{"compound": "Nb5Re3", "space_group": "Im-3m, no. 229", "method": "r2SCAN meta-GGA", "average volume per atom [Å^3/atom]": 17}
{"compound": "Au2Ca6Si9", "space_group": "Fmmm, no. 69", "method": "r2SCAN meta-GGA", "calculated density [g/cm³]": 3.94, "formation energy ΔEcp relative to the most competing phases [meV per atom]": 32, "cohesive energy of the solid [eV atom⁻¹]": 4.21, "density of states at the Fermi energy [per eV per atom]": 0.27}
{"compound": "Li2Mg2O3", "space_group": "R-3m, no. 166", "method": "r2SCAN meta-GGA", "ΔEf [eV atom⁻¹]": -2.5}
{"compound": "As20OsRe8Si", "space_group": "C2/m, no. 12", "method": "HSE06 hybrid DFT", "computed energy band gap [eV]": 0.0}
{"compound": "C3NTa2W2", "space_group": "Cmm2, no. 35", "method": "r2SCAN meta-GGA", "ΔEf [eV atom⁻¹]": -0.5}
{"compound": "rutile GeO2", "space_group": "P42/mnm", "method": "r²SCAN0", "computed smallest direct gap [eV]": 5.43, "calculated density [g/cm³]": 6.40, "formation energy ΔEcp relative to the most competing phases [meV per atom]": -552, "experimental value": "band gap = 4.68 eV (rutile), density = 6.2777 g/cm³ (rutile, 298 K, X-ray density)"}
{"compound": "Ge16MnMoO48Si6", "space_group": "P1, no. 1", "method": "r2SCAN meta-GGA", "remark": "the magnetic order is undecided", "maximum local magnetic moment [μ_B]": 3.14, "μ0M [T]": 0.06, "energy by which FM order is favored over the best competing order [meV per magnetic atom]": 0.0}
{"compound": "FeGa", "space_group": "P6/mmm, no. 191", "method": "r2SCAN meta-GGA", "B0 [GPa]": 118}
{"compound": "Sm3AlO6", "space_group": "Cmc21", "method": "G₀W₀@r²SCAN", "remark": "4f levels left out", "one-shot GW band gap [eV]": 6.52}
{"compound": "As3Se6Y7", "space_group": "P-31m, no. 162", "method": "r2SCAN meta-GGA", "shear modulus G [GPa]": 37, "Young's modulus (Y) [GPa]": 90}
{"compound": "Hf4NbC4N", "space_group": "Cm", "method": "DFT (PBEsol)", "calculated density [g/cm³]": 12.21, "formation energy ΔEcp relative to the most competing phases [meV per atom]": 10, "density of states at the Fermi energy [per eV per atom]": 0.23}
{"compound": "Al3Mn2Si", "space_group": "C2, no. 5", "method": "r2SCAN meta-GGA", "average volume per atom [Å^3/atom]": 13}
{"compound": "half-Heusler CoSnTa (331)", "space_group": "F-43m, no. 216", "system": "spin polarisation off", "method": "DFT (PBEsol)", "remark": "may be polar", "surface energy [J/m2]": 2.6}
{"compound": "Pb2SnSr3Te6 (130)", "space_group": "C2/m, no. 12", "method": "r2SCAN meta-GGA", "surface energy [J/m2]": 0.3}
{"compound": "AgO4RhZn2", "space_group": "P-3m1, no. 164", "method": "HSE06 hybrid DFT", "computed smallest direct gap [eV]": 2.19, "computed band gap including spin-orbit coupling [eV]": 2.12, "calculated density [g/cm³]": 6.81, "formation energy ΔEcp relative to the most competing phases [meV per atom]": 21}
{"compound": "AlO32W8Y7", "space_group": "P1, no. 1", "method": "r²SCAN+U", "ΔEf [eV atom⁻¹]": -2.9}
{"compound": "AsCd3Cu8GdGe4Se11Te4", "space_group": "Pm, no. 6", "method": "HSE06 hybrid DFT", "computed energy band gap [eV]": 0.8}
{"compound": "MgNbO6Ta", "space_group": "Cm, no. 8", "method": "r²SCAN0", "ΔEf [eV atom⁻¹]": -3.1}
{"compound": "AsBFe4Ge", "space_group": "P4/mbm, no. 127", "method": "r2SCAN meta-GGA", "magnetic moment per atom [μ_B/atom]": 1.3}
{"compound": "Hf2Pb", "space_group": "P63/mmc, no. 194", "method": "r2SCAN meta-GGA", "average volume per atom [Å^3/atom]": 22}
{"compound": "O3-NaO2Sc", "space_group": "R-3m, no. 166", "method": "r²SCAN+rVV10", "average volume per atom [Å^3/atom]": 12, "experimental value": "volume = 11.77 Å³/atom (diffraction)"}
{"compound": "BSb6Ti10", "space_group": "P-31m, no. 162", "method": "r2SCAN meta-GGA", "shear modulus G [GPa]": 63, "Young's modulus (Y) [GPa]": 161}
{"compound": "Cu11O3", "space_group": "C2/c", "method": "r2SCAN meta-GGA", "ΔEf [eV atom⁻¹]": -0.3}
{"compound": "Sr7PdSc16Se32", "space_group": "P-1", "method": "HSEsol", "average volume per atom [Å^3/atom]": 26}